Simulation summary

compound & space group & system & functional & remark & result & observed \\
\hline
Ni$_{2}$In & No. 12 & - & MACE-MPA-0 (machine-learned potential) & - & cell volume per atom 14.1 A^3/atom & Ni2In (P63/mmc): volume 13.56 Å³/atom (diffraction) \\
V$_{5}$WRu$_{4}$ & No. 123 & - & HSE06 hybrid DFT & - & heat of formation -0.34 eV atom⁻¹ & - \\
Fe$_{9}$Co$_{2}$Pd & No. 123 & - & r2SCAN meta-GGA & - & cell volume per atom 12.0 A^3/atom & - \\
YZnGa & No. 44 & -1% uniaxial strain along [001] & GGA-PBEsol & - & lattice parameter a 4.358 Å; cell parameter along the b axis 7.118 Å; c-axis length 7.424 Å; volumetric mass density 6.461 g cm⁻³; average distance from each atom to its closest neighbor 2.673 Å; d$_{min}$(Y–first shell) 2.994 Å & - \\
CrMo3 & Fm-3m & at 5 GPa & WC & - & calculated bandgap energy 0.00 eV & - \\
Pd2AuTe6 & P-31m & +2.4% biaxial strain in the (0001) plane & r2SCAN meta-GGA & - & electronic DOS in a window of about ±0.2 eV centered on the Fermi energy 0.515 states/eV per atom; total energy per atom referenced to zero strain 9.994 meV per atom; ⟨σ$_{∥}$⟩ (tension positive) 2.612 GPa & - \\
LaPdCuZn & No. 160 & -1% biaxial strain in the (0001) plane & r2SCAN meta-GGA & - & cell volume per atom 19.9 A^3/atom & - \\
Mn$_{2}$SnPb$_{3}$ & No. 42 & +1.2% biaxial strain in the (001) plane & GGA-PBEsol & - & calculated bandgap energy 0.00 eV & - \\
CaCdPH & No. 166 & - & GGA-PBEsol & - & heat of formation -0.60 eV atom⁻¹ & - \\
NaCaP & No. 216 & - & GGA-PBEsol & doubtful & directional harmonic mean hole mass ⟨1/m$_{h}$*⟩⁻¹ 3.347 m₀ & - \\
RbLiPbF$_{6}$ & No. 149 & - & G0W0+BSE & - & binding energy of the lowest Q = 0 exciton 3.243 eV; photon energy of the first optically allowed exciton resonance 4.598 eV; refractive index n at 589 nm with electron-hole interaction 1.477 & - \\
BaZrN2 & P4/nmm & +1.5% uniaxial strain along [001] & HSE06 hybrid DFT & - & cell volume per atom 18.2 A^3/atom & - \\
Bi$_{4}$Se$_{7}$S & No. 8 & -2.4% uniaxial strain along [010] & r2SCAN+D3(BJ) & - & distance from Se to its farthest first-shell neighbor 2.939 Å; mean transverse strain ε$_{trans}$ 0.592 % & - \\
MgBeHg4Se6 & P3m1 & - & PBE0-1/3 & - & calculated smallest direct gap 1.511 eV & - \\
Sc$_{3}$AsS$_{3}$ & No. 8 & - & evGW0@r2SCAN & - & calculated bandgap energy 3.30 eV & - \\
VRh2 & I4/mmm & - & AM05 & - & cell volume per atom 13.2 A^3/atom & - \\
orthorhombic SrCuO$_{2}$ & - & - & mBEEF & - & calculated bandgap energy 0.00 eV & optical gap 1.42 eV (roughly, for light polarised along the Cu–O chains, at 300 K, by optical absorption and photoreflectance, on a single crystal) \\
LaTaN$_{2}$O & No. 154 & - & WC & doubtful: it includes the strain energy of another functional's geometry & ΔE relative to Fmmm -22.11 meV per atom & - \\
Ga$_{3}$B$_{3}$As$_{4}$Sb$_{2}$ & No. 156 & - & GGA-PBEsol & - & cell volume per atom 19.6 A^3/atom & - \\
Ag$_{2}$ClI & No. 156 & +1.5% uniaxial strain along [11-20] & DFT-LDA & - & cell volume per atom 28.0 A^3/atom & - \\
Re$_{3}$SSe$_{5}$ & No. 8 & - & r2SCAN+rVV10 & - & volumetric mass density 9.009 g cm⁻³; average distance from each atom to its closest neighbor 2.443 Å; lattice parameter a 13.94 Å; cell parameter along the b axis 3.178 Å; c-axis length 8.540 Å; β (conventional cell) 106.2 ° & - \\
Fe4As3PSe4 & P-1 & P-1 order with 50% unlike pairs & r2SCAN meta-GGA & - & heat of formation -0.22 eV atom⁻¹ & - \\
AuHf3N & Pm-3m & (110) biaxial strain, ε = -2% & HSE06 hybrid DFT & - & calculated bandgap energy 0.00 eV & - \\
CaCoNi$_{3}$O$_{8}$ & No. 166 & - & rev-vdW-DF2 & - & electronic DOS in a window of about ±0.4 eV centered on the Fermi energy 0.585 states/eV per atom; spin polarization near E$_{F}$ 30.35 %; largest atomic spin magnetic moment 0.207 μ_B & - \\
Cs2Rb2Hg2PAs & Pm & - & r2SCAN meta-GGA & - & electronic DOS in a window of about ±0.2 eV centered on the Fermi energy 0.159 states/eV per atom & - \\
FrRb$_{2}$VTe$_{4}$ & No. 121 & - & GGA-PBEsol & - & calculated bandgap energy 0.64 eV & - \\
ScTaO$_{4}$ & No. 4 & +4.5% shear strain between [100] and [010] & GGA-PBEsol & - & total energy per atom referenced to zero strain 9.871 meV per atom; shear stress component 6.470 GPa & - \\
CaTlO$_{3}$ & No. 221 & - & AM05 & - & electronic DOS in a window of about ±0.2 eV centered on the Fermi energy 0.253 states/eV per atom & - \\
Ca$_{2}$PdAu$_{3}$Al$_{2}$ & No. 156 & - & MACE-MPA-0 (machine-learned potential) & - & bulk modulus K 48 GPa & - \\
Sc3HfAg4 & I4/mmm & I4/mmm order with 42% unlike pairs & r2SCAN meta-GGA & - & cell volume per atom 19.8 A^3/atom & - \\
SrN$_{6}$ & No. 11 & - & PBEsol+D3 & - & directional harmonic mean hole mass ⟨1/m$_{h}$*⟩⁻¹ 3.056 m₀ & - \\
ZnSe & No. 136 & +1.5% biaxial strain in the (100) plane & HSE06 hybrid DFT & - & c-axis length 4.109 Å; volumetric mass density 4.868 g cm⁻³; average distance from each atom to its closest neighbor 2.461 Å; d$_{min}$(Zn–first shell) 2.461 Å; distance from Zn to its farthest first-shell neighbor 2.523 Å; strain component in the direction normal to (100) -1.978 % & unstrained ZnSe (F-43m): density 5.263 g/cm³ \\